Computed values

Within VASP (PBEsol with hybrid band edges), WSe2, doped with 10^18 cm⁻³ Ta, grown at 600 °C with anion share 0.7 is found to have a log10 of the holes per cm³ of 17.27 and a supersaturation of -0.804 eV.
Within r2SCAN+rVV10, orthorhombic Lu2CaO4 (Pnma) is found to have a density of 8.31 g/cm³, an energy above competing phases of 23 meV/atom and a cohesive energy of 6.97 eV/atom. Measurements on it find a density of 8.09 g/cm³ (CaFe2O4 type, single crystal, X-ray diffraction).
Within r2SCAN+rVV10, cubic TlPd3 (Pm-3m) is found to have a calculated band gap of 0.00 eV.
InCl3 (C2/m) was studied in r2SCAN+rVV10, where its density equals 3.49 g/cm³, its energy above competing phases equals -353 meV/atom and its cohesive energy equals 3.11 eV/atom. Experimentally, it has a density of 3.46 g/cm³ (298 K) and a cohesive energy of 2.92 eV per atom (heats of formation).
Within PBE+U, Au(100)|NiO|NiO|NiO at +0.2% strain is found to have a work function of 4.00 eV, an ordering energy of 73.1 meV, a film's stress of -0.966 N/m and a work of separation of 0.382 J/m².
L21 SnZrRu2 was studied in r²SCAN, where its volume equals 16.6 Å³/atom.
cubic GaNi2Mg (Fm-3m) was studied in r²SCAN, where its volume equals 12.5 Å³/atom.
monoclinic Hg2PCl2 (C2/m) was studied in r2SCAN+rVV10, where its volume equals 23.6 Å³/atom.
Within r²SCAN, Ce3Pa17 (P4/mmm) is found to have a volume of 24.5 Å³/atom.
Within r²SCAN, NaScO2 (P63/mmc) is found to have a calculated least direct gap of 5.03 eV.
an equimolar monolayer of CF3, hydrogen and phosphorus on the silicon (111) surface under a strain of +0.5% was studied in HSE06, where its ionisation potential equals 6.26 eV and its electron affinity equals 5.17 eV.
Within RPBE, a (111)-oriented fluorite-type cobalt disilicide surface (Fm-3m) is found to have an adsorption energy of H by RPBE of -0.38 eV, an adsorption energy of N by RPBE of 0.75 eV and an adsorption energy of H less that of N by RPBE of -1.13 eV.
Within HSE06, trigonal PbCaGe2Cl14 (P-31c) is found to have a calculated least direct gap of 3.05 eV.
The (20-1) surface of monoclinic NbP2 (niobium diphosphide) (C2/m) was studied in RPBE, where its adsorption energy of H by RPBE equals -0.47 eV.
a Ga2AsP region 1.4 µm thick with a doping level of 1 × 10¹⁵ cm⁻³ was studied in band-to-band tunnelling in the simulated diode, from HSE06-matched PBE bands (remark: an upper limit), where its log10 of the tunnelling current at breakdown equals -20 A/cm².
CsCl-type PdLi was studied in r²SCAN, where its formation energy equals -0.39 eV/atom.
a 1 × 10¹⁶ cm⁻³ doped, 1.3 µm thick GaP layer was studied in VASP (PBE) (remark: an upper limit), where its log10 of the tunnelling current at breakdown equals -20 A/cm².
a (001)-oriented tetragonal ordered Hf0.5Ti0.5GeS surface (P4/nmm) was studied in r²SCAN, where its surface energy equals 0.44 J/m2.
Within HSE06, Hg4In3Ga5S16 (I-4) is found to have a calculated least direct gap of 2.44 eV.
monoclinic IrLa2Ge2 (C2/m) was studied in r2SCAN+rVV10, where its largest atomic moment equals 0.17 μB, its magnetisation equals 0.00 T, its size of the spin polarisation at Fermi level equals 0.0 % and its lead of parallel spins over the best other order equals -4 meV per magnetic atom.
Within our DFT code (r2SCAN), Si grown at 600 °C and doped with Ga to 10^20.12 cm⁻³ (remark: an upper limit) is found to have a log10 of the compensating charge per cm³ of 12.
Ra2ThO4 (Pbam) was studied in r²SCAN, where its volume equals 20.5 Å³/atom.
a (112)-oriented tetragonal RuNiNdAs2 surface (P4/nmm) was studied in PET-MAD, where its transition-state energy for splitting CO by a learned potential, which relaxed the structures equals -0.22 eV, its adsorption energy of whole CO by a learned potential, which relaxed the structures equals -2.84 eV and its energy of CO's fragments side by side by a learned potential, which relaxed the structures equals -1.24 eV.
Within r2SCAN+U, Pb3NiF4 (P-43m) is found to have a formation energy of -1.38 eV/atom.
Within HSE06, cubic cesium tin trichloride is found to have a calculated least direct gap of 1.14 eV. Experimentally, CsSnCl3 (Pm-3m) has an optical gap of 2.83 eV (at room temperature, by diffuse reflectance, on a powder).
triclinic AlGa7Be3I16 (P1) (gap: HSE06, wavelength: 589, thickness: 500) was studied in an independent-particle absorption spectrum (r2SCAN+rVV10, shifted to HSE06's gap), where its calculated height of the onset of absorption above the band gap equals 0.19 eV, its refractive index at 589 nm equals 2.49 and its birefringence at 589 nm equals 0.053.
Within r2SCAN+rVV10, a (210)-oriented cubic CaLi surface (Pm-3m) is found to have a surface energy of 0.59 J/m2.
Within GGA-PBE, a (001)-oriented tetragonal MgBaAs surface (P4/nmm) is found to have a work function of 2.84 eV.
NaAs2F7 (C2) was studied in r²SCAN, where its volume equals 15.5 Å³/atom.
tetragonal ZrScCN (P4/nmm) was studied in r²SCAN, where its net magnetic moment equals 0.00 μB/atom.
Within r2SCAN+rVV10, monoclinic InAuCl6 (C2) is found to have a calculated band gap of 1.44 eV.
Within r2SCAN+rVV10, Cd2PI (I-42d) is found to have a formation energy of -0.35 eV/atom.